{"formula": "VHfSe4", "sg": "P-3m1", "xc": "PBE+D3(BJ)", "atomic volume [Å3/atom]": 22}
{"formula": "Mo3NbS4Se4", "sg": "P3m1", "xc": "PBE+D3(BJ)", "atomic volume [Å3/atom]": 19}
{"formula": "BN", "sg": "P-6m2", "case": "(0001) plane strained biaxially by +2%", "observed": "unstrained BN (F-43m): volume = 5.91 Å³/atom (diffraction)", "xc": "LDA", "atomic volume [Å3/atom]": 9}
{"formula": "NiPd", "sg": "R-3m", "xc": "PBEsol", "atomic volume [Å3/atom]": 13}
{"formula": "LaCuOSe", "sg": "P4/nmm", "observed": "volume = 18.19 Å³/atom (diffraction)", "xc": "MACE-MPA-0 (machine-learned potential)", "atomic volume [Å3/atom]": 18}
{"formula": "3C-SiC", "sg": "F-43m", "case": "(001) plane strained biaxially by -1%", "observed": "unstrained SiC (F-43m): volume = 10.35 Å³/atom (diffraction)", "xc": "PET-MAD-S 1.6 (machine-learned potential)", "atomic volume [Å3/atom]": 10}
{"formula": "Ge3Si3N8", "sg": "Pm", "xc": "MACE-MPA-0+D3(BJ) (machine-learned potential)", "atomic volume [Å3/atom]": 11}
{"formula": "CdI2-type NiTe2", "observed": "volume = 22.94 Å³/atom (diffraction)", "xc": "PBE+D3(BJ)", "atomic volume [Å3/atom]": 22}